* N₂SrZr (space group #166): DFT (PBEsol) density 6.010 g/cm³, mean distance to the nearest neighbour 2.353 Å, lattice constant a 3.351 Å, lattice constant c 17.63 Å, mean distance from the Zr site to its 6 nearest neighbours 2.266 Å [expt.: a = 3.373, c = 17.676 Å (powder X-ray diffraction)]
* AuSbO2 (space group R-3m), on the lattice of AuAlO2: r2SCAN meta-GGA density of states within about 0.2 eV of the Fermi level 0.409 states/eV per atom, mean Fermi velocity 4.660 10⁵ m/s
* beta-tetraphosphorus pentasulfide, sheared by +5.4% between the [100] and [010] axes: SevenNet-l3i5+D3(BJ) (machine-learned potential) (remark: doubtful: it relaxed to a cell whose proportions differ from the given one's by over 8%) energy relative to the unstrained cell 1.673 meV/atom, shear stress 0.445 GPa
* Al₂GaN₆Sc₂Y (space group #5), under an applied pressure of 4 GPa: DFT (PBE) lattice constant a 5.369 Å, lattice constant b 9.437 Å, lattice constant c 5.360 Å, density 5.006 g/cm³, mean distance to the nearest neighbour 2.096 Å, shortest distance from Y to its first shell of neighbours 2.276 Å
* GeSi2O6 (space group C2), +1.5% biaxial strain in the (100) plane, other dimensions held: DFT (PBE) energy relative to the unstrained cell 1.556 meV/atom, mean in-plane stress, positive in tension 1.442 GPa
* S₂Se₂TaW (space group #156), (0001)-plane biaxial strain: -1.5%: PBE+D3(BJ) strain normal to the (0001) plane 0.417 %
* orthorhombic AsCu₃S₄, (001)-plane biaxial strain: -0.75%: PET-MAD-S 1.6 (machine-learned potential) volume 17.9 Å³ per atom [expt.: unstrained AsCu3S4 (Pmn21): volume = 18.37 Å³/atom (diffraction)]
* GeN₈Si₂Sn₂Zr (space group #6): HSE06 hybrid DFT theoretical smallest direct gap 2.645 eV
* GaN₅Sb₄ (space group #160): PET-MAD-S 1.6 (machine-learned potential) (remark: doubtful: it relaxed to a cell whose proportions differ from the given one's by over 8%) formation energy 0.47 eV per atom
* HfTi3Ge4Si4 (space group C2): PET-OMat-S (machine-learned potential) formation energy -0.45 eV per atom
* chalcopyrite magnesium silicon nitride (space group #122), [001] axis strained uniaxially by +0.5%: DFT (PBEsol) theoretical smallest direct gap 3.596 eV [expt.: MgSiN2 (Pna21): smallest direct gap = 6.35 eV (film, optical transmittance)]
* GeO₃S (space group #11): DFT (PBEsol) static dielectric constant 9.6